DFT results

We ran CHGNet 0.3.0 (machine-learned potential) on cotunnite-type SrH2 (Pnma) and found that its volume is 14.7 Å³/atom. When SrH2 (Pnma) is measured, the volume is 14.93 Å³/atom (293 K, diffraction).
When rhombohedral ordered K0.5Na0.5Cl (R-3m) is calculated with PBE, the lattice constant a is 4.249 Å, the lattice constant c is 21.06 Å, the density is 2.012 g/cm³ and the mean distance to the nearest neighbour is 2.966 Å. In experiments on K0.5Na0.5Cl (alloy, Fm-3m), the density is 2.0368 g/cm³ (directly measured bulk density, includes Schottky defects).
We ran rVV10 on Co2AsBr (P3m1) (at 4 GPa) (remark: doubtful) and found that its lattice constant c is 6.667 Å.
We ran non-SCC DFTB (tight binding) on orthorhombic tridymite (SiO2) (C2221) (+0.75% uniaxial strain along [100]) and found that its energy relative to the unstrained cell is 0.109 meV/atom and its uniaxial stress, positive in tension is 0.346 GPa.
We ran PBE on tetragonal Hf2CaPbO6 (P4/mmm) (under 1.5 GPa) and found that its volume is 13.7 Å³/atom.
We ran rev-vdW-DF2 on rhombohedral GeMoCSn (R3m) and found that its volume is 18.2 Å³/atom.
When tetragonal BiNi2Y5 (I4/mcm) (biaxially strained by +2.4% in the (001) plane) is calculated with PET-OMAD-S (machine-learned potential), the energy relative to the unstrained cell is 4.374 meV/atom and the mean in-plane stress, positive in tension is 1.429 GPa.
We ran PBEsol on cubic K3Sb (Fm-3m) (on the lattice of K3Bi) (remark: without LO-TO splitting) and found that its highest zone-center phonon frequency is 109 cm-1.
We ran GLLB-SC on trigonal TiSn3S4Se4 (P3m1) and found that its hole mass (harmonic mean over directions) is 0.313 m_e.
We ran PBE on A15 Mo3Ga (Pm-3n) and found that its density of states within about 0.2 eV of the Fermi level is 0.449 states/eV per atom.
We ran PBE on cubic HfS2 (Fm-3m) and found that its formation energy is -1.32 eV/atom.
We ran PBE on VSnTe4 (P2/m) (remark: doubtful: it includes the strain energy of another functional's geometry) and found that its formation energy is -0.17 eV/atom.
We ran PBEsol on tetragonal Al2CuCo (P4/mmm) and found that its volume is 12.1 Å³/atom.
We ran SevenNet-l3i5 (machine-learned potential) on β-brass (ZnCu) (Pm-3m) and found that its volume is 13.0 Å³/atom. Measurements on it find a volume of 12.77 Å³/atom (diffraction).
When hexagonal Cr2SbBi (P-6m2) is calculated with PBE, the density is 8.269 g/cm³, the mean distance to the nearest neighbour is 2.788 Å, the lattice constant a is 4.090 Å, the lattice constant c is 6.025 Å and the mean distance from the Cr site to its 8 nearest neighbours is 2.854 Å.
When Mn2NiCuSb2 (R3m) (-0.8% uniaxial strain along [0001]) is calculated with PBEsol, the volume is 17.1 Å³/atom.